Calculated properties

Calculations on CoPt (P4/nmm, #129) with DFT-LDA yield a total magnetic moment per atom of 1.00 μ_B/atom. In the lab, CoPt (tetragonal, P4/mmm) shows a saturation moment per atom of 1.18 μB (low temperature).
With GGA-PBEsol, we obtain for tantalum diboride (P6/mmm, #191) (constrained to the CrB2 lattice) an average nearest-neighbour interatomic distance of 1.888 Å and an average nearest-neighbor distance at the 12-coordinate Ta site of 2.250 Å.
Calculations on hcp nickel with PET-OMat-S (machine-learned potential) yield a V/N of 10.8 Å³/atom. In the lab, Ni (Fm-3m) shows a volume of 10.94 Å³/atom (293 K, diffraction).
Calculations on Sn4S2OSe3Te2 (Pm) (+0.8% biaxial strain in the (001) plane) with rev-vdW-DF2 yield a calculated band gap of 0.00 eV.
Calculations on InGeSb (R3m) with HSE06 hybrid DFT yield a calculated band gap of 0.00 eV.
With PBEsol+D3(BJ), we obtain for ordered Cs1.5Rb0.5KSb (P3m1, #156) (remark: doubtful: the gap is so narrow that the bands may be inverted) a mh* (harmonic average over directions) of 1.226 m0.
With GGA-PBEsol, we obtain for Na2Li2TiS2O2 (C2/m, #12) (pressurized to 4 GPa) a spectral reflectance at 589 nm of 26.00 %, a n(589 nm) of 2.838, an extinction coefficient k at 589 nm of 0.781, a n(193 nm) of 1.877 and an extinction coefficient k at 193 nm of 1.056.
With DFT-LDA, we obtain for YSCl (Pmmn, #59) an effective mass of electrons of 0.74 m0.